evGW0 gives In₂TeS₄ in I4/m, #87 a calculated bandgap of 2.83 eV.
r2SCAN meta-GGA gives ScCo₃B₂ in P6/mmm, #191 a mean atomic volume of 10.1 Å³/atom. In the lab, it shows a volume of 10.23 Å³/atom (diffraction).
r2SCAN meta-GGA predicts that the (31-3) surface of Mg7In5 in C2/m has a surface energy per unit area of 0.54 J m⁻².
HSE06 hybrid DFT gives orthorhombic barium metaniobate in C222₁, #20 a calculated lowest direct bandgap of 4.50 eV. Experiment gives it a band gap of 3.84 eV (powder, diffuse reflectance).
r2SCAN meta-GGA gives LiLa2Ir4Ge3 in P-4m2 a heat of formation of -0.82 eV/atom.
r2SCAN meta-GGA gives Be₂SnSiAs₄ in I4̄, #82 a modulus of elasticity in shear of 53 GPa and a Young's modulus of 129 GPa.
HSE06 hybrid DFT predicts that YAl₃O₆ in C2/c, #15 has a calculated lowest direct bandgap of 6.54 eV.
strained cells' levels (r2SCAN, without spin-orbit coupling) gives OsSbTe in P2₁/c, #14 a deformation potential constant E_1 for electrons of 3.6 eV.
r2SCAN meta-GGA gives MnFeCo₂ in P4/mmm, #123 a mass per unit volume of 8.28 g cm⁻³, a ΔE vs. competing phases of 15 meV per atom, an energy of cohesion of 4.53 eV/atom and a DOS at E_F of 0.31 per eV per atom.
anisotropic Eliashberg theory in r2SCAN gives La₄HgTe₃ in Cmmm, #65 an anisotropic Eliashberg T_c (r2SCAN) of 0.0 K.
r2SCANh gives calcite-type ScBO3 in R-3c a mean atomic volume of 10.0 Å³/atom. In the lab, it shows a volume of 9.93 Å³/atom (diffraction).
r2SCAN meta-GGA predicts that BaPd₂Cd₉ in I4₁/amd, #141 has a calculated bandgap of 0.00 eV.
r2SCAN meta-GGA predicts that ScCu2 in I4/mmm has a heat of formation of -0.24 eV/atom.
HSE06, with r2SCAN's spin-orbit correction gives scheelite-type silver pertechnetate a calculated photodiode band gap of 2.69 eV.
G0W0 from r2SCAN, before the exciton gives Li2MgO2 in P-3m1 a calculated G0W0 band gap without excitonic effects of 8.36 eV.
r2SCAN meta-GGA predicts that Bi₂₄Nb₂O₄₁ in P222, #16 has a mass per unit volume of 8.80 g cm⁻³, a ΔE vs. competing phases of 17 meV per atom and an energy of cohesion of 4.20 eV/atom.